Simulation summary

DFT (r2SCAN) gives Mg2ScZrAu2Cu2 (P-4m2) a mass per unit volume of 8.442 g/cc, a ⟨dNN⟩ of 2.815 angstrom, a lattice parameter a of 4.635 angstrom, a unit cell dimension c of 6.464 angstrom and a mean distance between the copper site and the 8 closest atoms of 2.825 angstrom.

rSCAN predicts that Lu₃Zr (Pm3̄m) (on the lattice of Sc3Zr) has a N(E) within ~0.2 eV of EF of 1.154 states/eV per atom and a Fermi velocity averaged over the Fermi surface of 2.900 10⁵ m/s.

DFT-PBEsol predicts that Y4PNS2 (P2/m) has a volume per atom of 19.3 Å³/atom.

DFT (r2SCAN) predicts that Rb2Na2HgP2 (R-3m) (remark: doubtful) has a mh* (harmonic average over directions) of 1.223 m_e.

BLYP gives Mo₂CuAl (I4/mmm) (on the lattice of V2CuAl) a N(E) within ~0.2 eV of EF of 0.515 states/eV per atom and a Fermi velocity averaged over the Fermi surface of 5.584 10⁵ m/s.

DFT (LDA) gives Mg₂SnS₃ (P3̄m1) an average electron effective mass of 0.36 m_e.

r²SCAN+rVV10 gives GeBi₄Te₇ (P3̄m1) (-3% biaxial strain in the (0001) plane, other dimensions held) an E(ε) − E(0) of 19.04 meV per atom and a half-trace of the in-plane stress tensor (compression negative) of -3.249 GPa.

r²SCAN+rVV10 gives Ag2InGa (P4/mmm) (remark: doubtful) a Fermi velocity averaged over the Fermi surface of 11.69 10⁵ m/s.

DFT-PBEsol gives Ir2PtAl4 (R-3m) (remark: without LO-TO splitting) a highest optical phonon frequency at Γ of 372 1/cm.

DFT-PBEsol gives Ti3RePd2 (P4/mmm) a wavenumber of the lowest-lying optical phonon at the Brillouin zone centre (negative if imaginary) of 82.03 1/cm.

DFT-PBEsol gives Ba₂Ag₂S₂Se (C2/m) (-1.5% biaxial strain in the (001) plane) an E(ε) − E(0) of 3.882 meV per atom and a half-trace of the in-plane stress tensor (compression negative) of -1.543 GPa.

DFT (r2SCAN) predicts that Mg2Be3S2Se3 (R3m) has a wavenumber of the lowest-lying optical phonon at the Brillouin zone centre (negative if imaginary) of 47.50 1/cm, an average ε∞ of 4.811, a polarization-averaged long-wavelength refractive index of 2.193 and a refractive index difference ne − no of -0.018.

hybrid DFT (HSE06) gives Mg₂ZrO₄ (Pbam) (on the lattice of Mg2TiO4) a calculated minimum direct band gap of 5.364 eV.

r²SCAN+D3(BJ) predicts that Hf₂ZrGeO₈ (I4̄) has an average ε∞ of 4.604, a polarization-averaged long-wavelength refractive index of 2.146 and a refractive index difference ne − no of -0.083.

r²SCAN+D4 gives LiH₂I (P2₁/m) (remark: doubtful) a mh* (harmonic average over directions) of 0.766 m_e.

r²SCAN50 predicts that AsOF (Pna2₁) (+3% uniaxial strain along [001]) has a calculated bandgap energy of 8.32 eV.

DFT-PBEsol gives Pd₂RhAl₃ (P3̄m1) a formation energy of -0.93 eV per atom.

DFT (r2SCAN) predicts that BaCaAuAg (F-43m) has a N(E) within ~0.2 eV of EF of 0.654 states/eV per atom, a Fermi velocity averaged over the Fermi surface of 5.262 10⁵ m/s, a free-carrier plasma energy averaged over all directions of 4.400 eV and an orientation-averaged ρλ product of 14.72 10⁻¹⁶ Ω m².

Measurements on unstrained MgLa2TiO6 (P21/c) find a highest zone-centre phonon of 722.2 cm⁻¹ (powder, Raman). DFT (r2SCAN) gives MgLa₂TiO₆ (C2/m) (+2.4% uniaxial strain along [001], other dimensions held) (remark: without LO-TO splitting) a highest optical phonon frequency at Γ of 701 1/cm.

PET-OMat-S (machine-learned potential) gives CaCo2O6 (P-31m) (+1.5% uniaxial strain along [11-20]) (remark: without LO-TO splitting) a highest optical phonon frequency at Γ of 627 1/cm.

DFT-PBEsol gives B₂AsN (P4̄m2) (+0.5% biaxial strain in the (001) plane) a volume per atom of 9.5 Å³/atom.

hybrid DFT (HSE06) predicts that LaNi₂Ga₂ (I4/mmm) (on the lattice of LaAg2Ga2) has a N(E) within ~0.2 eV of EF of 0.597 states/eV per atom.

DFT (r2SCAN) gives Mg₃Hf₂TiIr₃Al₃ (Imm2) a volume per atom of 15.9 Å³/atom.

BEEF-vdW predicts that PbSiO₄ (P2/c) has a volume per atom of 11.0 Å³/atom.